DFT results

HgZn2CdSe3Te in Cm, ordered Cm structure with 50% unlike-atom pairs; vdW-DF-C09; calculated energy gap 0.2 eV
In3ZnAsSe4 in P1; HSE; calculated energy gap 1.7 eV
Ni3Sr2Sb4 in P-4m2; PBEsol+DMFT; calculated energy gap 0.0 eV
LaFCl2 in P63/mmc, -0.8% biaxial strain in the (0001) plane; HSE06+D3; calculated energy gap 6.1 eV
barium chromate(VI) (BaCrO4) in I41/a; HSE; calculated energy gap 3.9 eV; vs lab value: BaCrO4 (Pnma): band gap 2.6 eV
SnPb2CdS4 in C2/m; LC-ωPBE (remark: doubtful: the step to a band edge, which was taken from another method's bands, may not hold here); calculated energy gap 4.6 eV
LiS in P63/mmc, +3% biaxial strain in the (0001) plane; MN15; calculated energy gap 4.6 eV
MnGe in P6/mmm, no spin; AM05; calculated energy gap 0.0 eV; vs lab value: MnGe (P213): band gap 0 eV (a metal, no gap)
C8H4N2S2 in P21/c; LDA; calculated energy gap 2.9 eV
Bi2Ca5O2 in P4/mmm, +3.6% (001) biaxial strain; SOGGA11; calculated energy gap 1.2 eV
AlGa5N3As3 in P3m1, -1.2% (0001) biaxial strain; r²SCAN; calculated energy gap 0.0 eV
alpha-WLa2O6, -1.5% (001) biaxial strain; rev-vdW-DF2; calculated energy gap 2.8 eV